Within GW (G₀W₀@PBE), wurtzite LiF (P63mc, #186) (+2% biaxial strain in the (0001) plane, other dimensions held) is found to have a theoretical electronic band gap of 11.74 eV. Measurements on unstrained LiF (Fm-3m) find a band gap of 14.2 eV.

Si3GeO8 (C2, #5) was studied in PBE+D3, where its theoretical lowest direct bandgap equals 4.640 eV.

Within PBE+U, Na2MnSiO5 (P4/nmm, #129) is found to have a magnetization M of 0.00 μ_B/atom.

Within r2SCAN meta-GGA, CaMn2S3 (P-3m1) is found to have a magnetization M of 1.67 μ_B/atom.

TaNbNi2Al4 (Cm) was studied in PET-OMat-S (machine-learned potential), where its GH equals 49.07 GPa and its VRH Young's modulus equals 131.7 GPa.

Within PET-OMat-S (machine-learned potential), CdZnO2 (Pmc21) (+1.5% biaxial strain in the (010) plane) is found to have a volume per atom of 14.7 Å3/atom.

Within r2SCAN meta-GGA, Mn3Co2NiPb6 (Cmmm, #65) (remark: doubtful: the average over energy may be far from the value at the Fermi level itself, and can even change the other way) is found to have an average DOS within approximately ±0.4 eV of the Fermi level of 0.562 states/eV per atom.

RuNbO4 (I-4m2, #119) was studied in RPBE (remark: doubtful: it includes the strain energy of another functional's geometry), where its formation enthalpy equals -1.56 eV/atom.

HfMoO5 (C2, #5) (at 8 GPa) was studied in PET-OMAD-S+D3(BJ) (machine-learned potential), where its volume per atom equals 11.1 Å3/atom.

Within GGA-PBE, GeZn4O5 (R3m, #160) is found to have a theoretical electronic band gap of 0.29 eV.

Zr7V (P-6m2, #187) was studied in PET-OMat-S (machine-learned potential), where its elastic stiffness coefficient c44 equals 27.52 GPa, its Poisson's ratio (Voigt–Reuss–Hill average) equals 0.392, its polycrystalline longitudinal sound velocity equals 4.368 km s⁻¹, its speed of sound (shear waves, polycrystal) equals 1.838 km s⁻¹ and its elastic Debye temperature θD equals 219.6 K.

Within DFT-LDA, Ba2SnTiO6 (P4mm) (+4.5% shear strain between [001] and [100]) (remark: doubtful) is found to have a hole eff. mass (directional harmonic avg.) of 1.096 m₀.

AuCu2Sn3 (P-3m1, #164) was studied in PET-OMat-S (machine-learned potential), where its elastic stiffness coefficient c44 equals 30.93 GPa, its Poisson's ratio (Voigt–Reuss–Hill average) equals 0.349, its polycrystalline longitudinal sound velocity equals 3.464 km s⁻¹, its speed of sound (shear waves, polycrystal) equals 1.669 km s⁻¹ and its elastic Debye temperature θD equals 203.1 K.

ZB GaAs was studied in Tersoff (force field), where its GH equals 38.61 GPa, its VRH Young's modulus equals 98.58 GPa, its elastic stiffness coefficient c11 equals 123.9 GPa, its elastic stiffness coefficient c12 equals 48.31 GPa, its elastic stiffness coefficient c44 equals 39.18 GPa and its Poisson's ratio (Voigt–Reuss–Hill average) equals 0.277. Experimentally, it has a shear modulus of 47 GPa (polycrystal, 298 K), a Young's modulus of 117 GPa, a C11 of 118 GPa (293 K), a C12 of 53.5 GPa (cubic, single crystal, 298 K), a C44 of 59.44 GPa (β-ZnS type, single crystal, 298 K) and a Poisson's ratio of 0.24.

Within MACE-MPA-0 (machine-learned potential), Heusler Rh2CuSn (Fm-3m, #225) (remark: without LO-TO splitting) is found to have a highest-frequency Γ mode without LO–TO splitting of 186 1/cm.

TaNb2VO10 (Pm) (-1.5% uniaxial strain along [100]) was studied in r2SCAN+D3(BJ), where its a-axis length equals 6.468 Å, its cell length b equals 3.763 Å, its c equals 6.808 Å, its density equals 5.789 g/cm^3, its mean nearest-neighbour (NN) spacing equals 1.816 Å and its smallest first-neighbour distance of tantalum equals 1.807 Å.

Within PET-OMAD-S (machine-learned potential), cubic Ag2O is found to have a volume per atom of 17.4 Å3/atom. Experiment gives it a volume of 17.98 Å³/atom (diffraction).

Within PBE0@PBE, Ge4STeSe2 (Pm, #6) (-1.5% biaxial strain in the (001) plane, other dimensions held) is found to have a theoretical electronic band gap of 1.64 eV.

BeCu3O4 (P3m1) was studied in GGA-PBEsol, where its theoretical electronic band gap equals 0.00 eV.

Within HSE06@PBE, AlBNP (P3m1, #156) (-3% biaxial strain in the (0001) plane) is found to have a theoretical electronic band gap of 1.46 eV.

Ca2HfZrO6 (P4/mmm, #123) was studied in r2SCAN meta-GGA, where its formation enthalpy equals -3.44 eV/atom.

Within DFT-LDA, Mo2SeTe3 (Pm, #6) is found to have a volume per atom of 23.2 Å3/atom.

LaInSc2O6 (R32, #155) was studied in GGA-PBE, where its conduction-band effective mass equals 0.48 m₀.

Within PET-OMAD-S+D3(BJ) (machine-learned potential), KSnP (P63mc, #186) is found to have a wavenumber of the lowest-lying optical phonon at the Brillouin zone centre (negative if imaginary) of 46.39 1/cm.

A sheet of Ge2SiP3 (+1.5% biaxial strain in its plane) was studied in HSE06@PBE, where its theoretical electronic band gap equals 2.26 eV.

Within MACE-MPA-0 (machine-learned potential), GaTaO4 (C2, #5) is found to have a bulk modulus B of 42 GPa.

Within RPBE, HfZrNi2Si4 (Pm) (+3% biaxial strain in the (001) plane) is found to have an average DOS within approximately ±0.2 eV of the Fermi level of 0.340 states/eV per atom.

SbScSe2Te (R3m, #160) was studied in DFT-LDA, where its formation enthalpy equals -0.81 eV/atom.

Within GGA-PBEsol, β-FeP4 (-4.5% biaxial strain in the (001) plane) is found to have a hole eff. mass (directional harmonic avg.) of 2.241 m₀ and an average in-plane stress (σxx + σyy)/2 (tensile > 0) of -23.20 GPa.

ZnHgSSe (Pmm2, #25) (+3% biaxial strain in the (001) plane) was studied in r2SCAN meta-GGA, where its a-axis length equals 4.162 Å, its cell length b equals 4.214 Å, its c equals 5.629 Å, its density equals 6.341 g/cm^3, its mean nearest-neighbour (NN) spacing equals 2.460 Å and its smallest first-neighbour distance of zinc equals 2.391 Å.

YGaN2 (P4/mmm, #123) (on the lattice of YInN2) was studied in GGA-PBE, where its average Fermi velocity equals 3.237 10⁵ m/s, its GH equals 73.79 GPa, its VRH Young's modulus equals 178.4 GPa, its elastic stiffness coefficient c11 equals 233.8 GPa, its elastic stiffness coefficient c12 equals 6.28 GPa and its elastic stiffness coefficient c13 equals 69.52 GPa.

Within GW (G₀W₀@PBE), wurtzite MgTe (P63mc, #186) (+2% biaxial strain in the (0001) plane) is found to have a theoretical electronic band gap of 3.31 eV. As measured, unstrained MgTe (β, wurtzite, P63mc) has a band gap of 3.49 eV (direct).